First-principles data

Formula & Space group & System & Method & Remark & Result & observed \\
\hline
Ge2 In1 Sb1 Se5 & P3m1 & - & HSE06 & doubtful: it includes the strain energy of another functional's geometry & heat of formation -0.3 eV atom⁻¹ & - \\
ordered Ta3Te1.5S0.5 & Amm2 & -3% uniaxial strain along [010] & r2SCAN+D3(BJ) & without LO-TO splitting & highest Γ-point phonon frequency 302 1/cm & - \\
Ca1 La1 Pt4 & Immm & - & HSE06 & - & heat of formation -1.0 eV atom⁻¹ & - \\
TiHf2Ga & P4/mmm & - & r²SCAN & - & density ρ 10.60 g/cm³; average nearest-neighbor distance ⟨d_NN⟩ 2.960 Å; unit-cell parameter a 4.244 Å; cell length c 4.126 Å; average nearest-neighbor distance at the 12-coordinate Hf site 2.973 Å & - \\
Ru1 Ta3 & Immm & - & vdW-DF-cx & - & volume per atom 17 Å³/atom & - \\
C2 Ti1 V1 & R-3m & - & LDA & - & calculated band gap 0.0 eV & - \\
Mo1 O8 V2 & Cmm2 & +1% uniaxial strain along [100] & GGA-PBEsol & - & volume per atom 13 Å³/atom & unstrained Mo1 O8 V2 (Cmm2): volume 13.18 Å³/atom (diffraction) \\
Ba1 Cu2 In1 & R3m & - & SevenNet-l3i5 (machine-learned potential) & - & frequency of the lowest Γ-point optical mode (negative values denote imaginary frequencies) 56.16 1/cm & - \\
ordered Mg0.25Cd0.75O & P-4m2 & - & HSE06 & - & calculated band gap 1.4 eV & - \\
ScZn2SbS5O & P1 & - & GGA-PBEsol & doubtful & static ε_r 24 & - \\
Ba2 La1 O6 Ta1 & C2/m & at 5 GPa & HSE06 & - & frequency of the lowest Γ-point optical mode (negative values denote imaginary frequencies) 70.29 1/cm & - \\
S1 Te1 W1 & P-6m2 & - & rVV10 & without LO-TO splitting & highest Γ-point phonon frequency 384 1/cm & - \\